When MnAlSi (P4/nmm, #129) is calculated with r2SCAN, the bulk elastic modulus is 186 GPa.

We ran r2SCAN on GdV2Ru4Si2 (P4/nmm, #129) and found that its magnetic moment is 0.00 μ_B/atom.

We ran r2SCAN+rVV10 on Tl4HgSeS2 (C2/m) and found that its density ρ is 8.17 g/cm³, its E_compound − E_competing phases is 41 meV atom⁻¹ and its E_coh is 2.72 eV/atom.

When Li2SO4·H2O (P21) is measured, the density is 2.05 g/cm³ (300 K). When Li2SO4·H2O (P21) is calculated with r2SCAN, the density ρ is 2.08 g/cm³, the E_compound − E_competing phases is -2 meV atom⁻¹ and the E_coh is 4.24 eV/atom.

We ran r2SCAN+rVV10 on MgSbS2Br (C2/m, #12) and found that its density ρ is 4.16 g/cm³, its E_compound − E_competing phases is -26 meV atom⁻¹ and its E_coh is 3.47 eV/atom.

When Cr3VO8 (Immm, #71) is calculated with r2SCAN+U, the enthalpy of formation is -2.19 eV/atom.

When Hf4NiCu (I422, #97) is calculated with r2SCAN, the shear modulus is 16.9 GPa and the elastic modulus (E) is 49 GPa.

When Gd4C2OF2 (P-3m1, #164) is calculated with r2SCAN+rVV10, the mean atomic volume is 16.0 Å3/atom.

When TlScZrS4 (C2/m, #12) is calculated with r2SCAN+rVV10, the enthalpy of formation is -1.66 eV/atom.

As measured, RbFeO2 (Pbca) has an ordered moment of 3.925 μB (for Fe, neutron powder diffraction). When rubidium ferrite (RbFeO2) (P212121, #19) is calculated with r2SCAN+U, the max. atomic moment is 3.67 μ_B, the volume magnetization μ_0M is 0.00 T and the E(lowest non-FM order) − E(FM) is -327 meV per magnetic atom.

As measured, VCl3 (R-3) has a volume of 22.62 Å³/atom (diffraction). We ran r2SCAN+U+rVV10 on vanadium trichloride (VCl3) (R-3c, #167) and found that its mean atomic volume is 20.9 Å3/atom.

When MgPdBr6 (Fdd2, #43) is calculated with r2SCAN+rVV10, the density ρ is 4.59 g/cm³, the E_compound − E_competing phases is -11 meV atom⁻¹ and the E_coh is 2.72 eV/atom.